Crystal & Symmetry & Case & Theory & Remark & Calculated band gap E$_{g}$ [eV] & expt. \\
\hline
cubic cobalt(001) surface & Fm-3m & slab thickness = 5.2 Å & LDA & - & 0.00 & bulk Co (A1, Fm-3m): band gap = 0 eV (metallic, no gap) \\
BiSb3Se3Te3 & Cm & sheet, 1 layer & r²SCAN+D3(BJ) & - & 0.78 & - \\
PtNiGeSi & Pmc21 & (010) surface, 11.8 Å film & GGA-PBEsol & - & 0.00 & - \\
tetragonal InAl$_{3}$As$_{4}$ & I4/mmm & - & LDA & - & 0.00 & - \\
B1 scandium mononitride(001) surface & - & slab thickness = 4.5 Å & GGA-PBE & - & 0.49 & bulk ScN (rock salt, Fm-3m): band gap = 1.2 eV (ARPES) \\
trigonal WSSe & P3m1 & - & MS2 & - & 0.52 & WSSe (P3m1): optical gap = 1.9 eV (film, 1 layer, 0 K, photoluminescence) \\
2H-WTe2 & P63/mmc & sheet, 2 layers & GLLB-SC & - & 1.43 & WTe2 (1T' monolayer, Pmn21): band gap = 0.06 eV (monolayer, film, doped, ARPES) \\
trigonal InGaAlAs$_{3}$(11-20) surface & P3m1 & slab thickness = 8.1 Å & LDA & - & 1.02 & - \\
rhombohedral Zn$_{2}$SSe & R3m & - & RPBE & - & 1.42 & - \\
B2CSe & R3m & sheet, 2 layers & rev-vdW-DF2 & doubtful & 0.46 & - \\
monoclinic InGaS$_{3}$(100) surface & C2/m & slab thickness = 8.0 Å & r²SCAN & - & 1.96 & bulk InGaS3 (P61): band gap = 2.73 eV (imaging spectroscopic ellipsometry) \\
rhombohedral Zr$_{2}$CO(10-10) surface & R-3m & slab thickness = 5.7 Å & GGA-PBE & - & 0.00 & - \\
monoclinic Na$_{8}$Tl$_{2}$Cl$_{7}$FBr$_{2}$ & Pm & - & HSE06@PBE & - & 4.17 & - \\
rock-salt CdS & Fm-3m & (110) surface, 5.7 Å film & LDA & - & 0.00 & bulk CdS (phase not stated): band gap = 2.4 eV (direct, bulk) \\
NbW2MoSi8 & Cmmm & (010) surface, 11.9 Å film & GGA-PBEsol & - & 0.00 & - \\
orthorhombic InGa$_{2}$N$_{3}$(100) surface & Cmc2$_{1}$ & slab thickness = 14.9 Å & HSE06@PBE & - & 2.27 & - \\